| compound | space group | experiment | theory | volume [Å³/atom] |
|---|---|---|---|---|
| O2Ti | Fd-3m, no. 227 | O2Ti (P42/mnm): volume 10.38 Å³/atom (diffraction) | LDA | 23.7 |